First-principles data

## C₆H₁₈Si₂Po (C2/c, #15)
r²SCAN+rVV10 results
V/N: 10.9 Å^3/atom

## NiAl₂ (C2/m, #12), (100) biaxial strain, ε = +0.75%
PET-MAD-S 1.6 (machine-learned potential) results
V/N: 13.4 Å^3/atom

## La2Co3Ga (R-3m)
GGA-PBEsol results
V/N: 16.5 Å^3/atom

## Fe₇Cr₆ (R3̄m, #166)
r²SCAN results
remark: doubtful
V/N: 12.9 Å^3/atom

## C₄H₁₀Se (P2₁, #4)
HSE06+D3(BJ) results
V/N: 9.3 Å^3/atom

## CuPtCo₂O₄ (P2/c, #13), under 4 GPa pressure
MACE-MPA-0 (machine-learned potential) results
V/N: 10.3 Å^3/atom

## Mg₆RhPt₅ (Cmmm, #65)
r²SCAN results
V/N: 15.2 Å^3/atom

## ordered Mg₀.₇₅Cd₀.₂₅F₂ (Cmmm, #65), (100) biaxial strain, ε = -1.5%
PET-OMat-S (machine-learned potential) results
V/N: 12.2 Å^3/atom

## naphthalene (C₁₀H₈), under 1 GPa pressure
r²SCAN+D3(BJ) results
V/N: 8.5 Å^3/atom
measured: C10H8 (P21/c) at ambient pressure: volume = 9.50 Å³/atom (80 K, diffraction)

## Gd₃O (P6₃22, #182)
SevenNet-l3i5 (machine-learned potential) results
V/N: 22.4 Å^3/atom

## Co3GaAl2 (P4/mmm)
SevenNet-0 (machine-learned potential) results
V/N: 11.8 Å^3/atom

## Cu₄InGaAl₂S₈ (Amm2, #38)
GGA-PBEsol results
V/N: 18.9 Å^3/atom